When ScBN2 (P2/m) is calculated with r²SCAN, the D_calc is 3.397 g cm⁻³, the mean NN distance is 1.770 Å, the cell length a is 6.837 Å, the b-axis lattice constant is 2.699 Å, the lattice parameter c is 7.052 Å and the lattice angle β of the conventional cell is 109.2 °.

We ran PET-MAD-S 1.6 (machine-learned potential) on CaSc2PdPt (Cmcm, no. 63) and found that its bulk modulus is 77 GPa.

We ran HSE06 on CaLa2SnN (P4/mmm, no. 123) and found that its theoretical band gap is 0.00 eV.

We ran LDA on B3As2Sb (Imm2) (+2.4% biaxial strain in the (010) plane, other dimensions held) and found that its theoretical minimum vertical band gap is 1.323 eV.

We ran PET-OMat-S (machine-learned potential) on Zr8Co2NiPt (P422) and found that its V/N is 19.0 Å^3/atom.

We ran GGA-PBEsol on InAl2NP2 (Imm2, no. 44) (remark: doubtful: two programs disagree under PBEsol) and found that its directionally averaged hole effective mass (harmonic mean) is 0.279 m_0.

We ran r²SCAN on Hf2TiSb (P4/mmm) and found that its net magnetic moment μ is 0.37 μB per atom.

When Pt3Cd (Pm-3m, no. 221) is calculated with GGA-PBEsol, the enthalpy of formation is -0.18 eV per atom.

When ordered LaPtI0.5Br0.5 (C2/m, no. 12) is calculated with rev-vdW-DF2, the V/N is 31.7 Å^3/atom.

When YNbO4 (F-43m, no. 216) is calculated with GGA-PBEsol, the theoretical band gap is 4.77 eV. In the lab, YNbO4 (monoclinic fergusonite, C2/c) shows a band gap of 4.56 eV (powder, 300 K, diffuse reflectance).

When ZnSnBi2 (I-42d, no. 122) (+0.75% uniaxial deformation along [001]) is calculated with LDA, the theoretical band gap is 0.00 eV.

We ran r2SCAN-L on Si4CGe3 (P-4m2, no. 115) and found that its enthalpy of formation is 0.25 eV per atom.

When B2 TiRu (Pm-3m, no. 221) is calculated with r²SCAN, the density of states N(E) averaged over approximately EF ± 0.2 eV is 0.232 states/eV per atom and the Fermi velocity averaged over the Fermi surface is 6.942 10⁵ m/s.

We ran r²SCAN on Ca2AuZn2 (Immm, no. 71) and found that its enthalpy of formation is -0.49 eV per atom.

We ran PET-MAD-S 1.6 (machine-learned potential) on Al8Ge (I4/mmm, no. 139) and found that its lowest zone-center optical phonon frequency (negative if imaginary) is 78.45 cm^-1.

We ran HSE06 on RuPt2 (P-3m1, no. 164) and found that its lowest zone-center optical phonon frequency (negative if imaginary) is 78.04 cm^-1.

We ran GGA-PBEsol on Mo2WRu3Ni6 (C2/m) and found that its longitudinal acoustic velocity (polycrystalline average) is 6.302 km/s, its S-wave velocity of the polycrystalline material is 3.381 km/s and its θD from the mean sound velocity is 486.8 K.

We ran r²SCAN on CaAlSb (I4/mmm) and found that its D_calc is 4.121 g cm⁻³, its mean NN distance is 3.078 Å, its cell length a is 4.445 Å, its lattice parameter c is 15.41 Å and its average distance from the Al site to its 12 nearest neighbors is 3.155 Å.

We ran LDA on YHSSe (P21/m) and found that its me* is 0.97 m_0.

We ran HSE06 on ErFe2Si2 (I4/mmm, no. 139) (+2% (001) biaxial strain, out-of-plane dimension fixed) and found that its net magnetic moment μ is 0.99 μB per atom.

We ran vdW-DF on CsAlSi (P63/mmc) and found that its theoretical minimum vertical band gap is 0.340 eV.

We ran r²SCAN on ordered Ga0.5Al0.5P (R3m, no. 160) and found that its lowest zone-center optical phonon frequency (negative if imaginary) is 96.94 cm^-1, its average κL at 300 K is 54.69 W m-1 K-1, its lattice contribution to the thermal conductivity normal to the c axis at 300 K is 59.53 W m-1 K-1, its c-axis lattice thermal conductivity at 300 K is 44.99 W m-1 K-1 and its average κL at 300 K (isotopically pure) is 56.16 W m-1 K-1.

When ordered Mg0.5Cd0.5Se0.5S0.5 (P1, no. 1) is calculated with r²SCAN, the V/N is 25.0 Å^3/atom.

When half-Heusler ZrCoAs (-2.4% (001) biaxial strain) is calculated with PET-OMat-S (machine-learned potential) (remark: without LO-TO splitting), the top zone-centre optical mode is 264 cm^-1.